Computed values

We ran r2SCAN on TiNbMoB6 [P-6m2] and found that its density is 6.32 g/cm³, its energy above competing phases is 54 meV/atom, its cohesive energy is 6.70 eV/atom and its states at Fermi level is 0.39 per eV per atom.

We ran r2SCAN on TlTaS3 [Pnma] and found that its magnetic moment is 0.00 μB/atom.

When Cs2CaH4 [No. 139] is calculated with r2SCAN+rVV10, the volume is 22.7 Å³/atom.

When SrCu [P63/mmc] is calculated with PBEsol, the density is 4.20 g/cm³ and the states at Fermi level is 0.58 per eV per atom.

We ran r2SCAN+rVV10 on the PdGeP (001) surface [No. 61] and found that its surface energy is 1.01 J/m2.

We ran r2SCAN on Zr5CuSn3 [P63/mcm] and found that its calculated band gap is 0.00 eV.

We ran r2SCAN on β1-K2ThF6 and found that its density is 4.95 g/cm³, its energy above competing phases is -28 meV/atom and its cohesive energy is 5.31 eV/atom. In the lab, K2ThF6 (P-62m) shows a density of 4910 kg/m³ (hexagonal).

When a barium dopant on a cesium site in Cs2IBr [No. 51] is calculated with HSE06, the defect's acceptor level by HSE06, above the valence-band top is 4.90 eV.

When NaErCdF6 [No. 143] is calculated with r2SCAN, the formation energy is -3.53 eV/atom.

We ran r2SCAN+rVV10 on defect chalcopyrite ZnGa2Se4 [No. 82] and found that its formation energy is -0.76 eV/atom.

We ran r2SCAN+rVV10 on the (0001) surface of Ba2LaPt2 [P-3m1] and found that its work function is 2.63 eV.

When HfV2N [No. 129] is calculated with r2SCAN+rVV10, the density is 9.49 g/cm³, the energy above competing phases is -31 meV/atom, the cohesive energy is 6.37 eV/atom and the states at Fermi level is 0.57 per eV per atom.

We ran r2SCAN+rVV10 on SrMgOsO6 [No. 163] and found that its volume is 13.5 Å³/atom.

When a 20 µm thick 3C-Al3GaN4 layer doped at 4 × 10¹⁵ cm⁻³ is calculated with PBEsol, the energy above the binaries is 19.3 meV per atom.

We ran PBE on the NbPt (111) surface [No. 63] and found that its work function is 4.48 eV.

When Ba2Lu4Rh11 [No. 164] is calculated with PBE, the magnetic moment is 0.00 μB/atom.

We ran r2SCAN on PaIr3B2 [No. 191] and found that its magnetic moment is 0.00 μB/atom.

We ran PBE on antiperovskite Sc3InN [No. 221] and found that its calculated band gap is 0.00 eV.

When K2La4Ti4O15 [No. 123] is calculated with r2SCAN, the calculated band gap is 1.63 eV.

When YBiO2Cl2 [No. 99] is calculated with r2SCAN, the formation energy is -2.42 eV/atom.

We ran PBE on LiPt7 [No. 225] and found that its formation energy is -0.25 eV/atom.

When the (11-21) surface of AcPt3Al2 [P6/mmm] is calculated with r2SCAN, the adsorption energy of whole CH4 in r2SCAN is -0.24 eV and the energy of CH4's fragments side by side in r2SCAN is 0.68 eV.

When SnSe, doped with 10^20.4 cm⁻³ Na, grown at 700 °C with anion share 0.7 is calculated with VASP (PBEsol with hybrid band edges), the log10 of the holes per cm³ is 20.39, the acceptor level is 0.00163 eV and the supersaturation is 0.0284 eV.

When RbTa2AsS2 [No. 194] (no spin) is calculated with r2SCAN+rVV10, the density is 8.34 g/cm³, the cohesive energy is 5.53 eV/atom and the states at Fermi level is 0.15 per eV per atom.

We ran HSE06+D3 on Te5O12F6 [No. 147] and found that its calculated least direct gap is 3.64 eV, its density is 5.66 g/cm³ and its energy above competing phases is 11 meV/atom.

We ran our DFT code (r2SCAN, Freysoldt) on C in strained Al45In3N48 (ε = +2%) and found that its (+/−) depth is 1.21 eV and its correlation energy U is 1.63 eV.

When Cs2TeI6 [No. 225] is calculated with HSE06, the calculated band gap is 1.77 eV. Measurements on Cs2TeI6 (Fm-3m) find a band gap of 1.5 eV (powder, 300 K, UV-vis absorption).

We ran r2SCAN on PaAlSi2 [No. 164] and found that its volume is 19.3 Å³/atom.

When Ti4Cd5N3 [No. 160] is calculated with r2SCAN, the formation energy is -1.02 eV/atom.

When GaAs grown in a hydrogen ambient (10^−1 bar, 600 °C, anion share 0.45) with Zn at a doping level of 10^18.45 cm⁻³ and given a post-growth anneal at 550 °C is calculated with HSE (33% exact exchange) defect energies in mass action (remark: an upper limit), the log10 of the compensating charge per cm³ is 12.

When alpha-LiErO2 is calculated with the Hubbard-I limit (on PBEsol, with multiplets scaled to measurement), the f ion's valence in the Hubbard-I limit is 3 and the energy to bring an electron from the filled bands into the f shell, in the Hubbard-I limit is 6.5 eV.

We ran r2SCAN+rVV10 on Zr3Hg2H4 [No. 139] and found that its volume is 13.1 Å³/atom.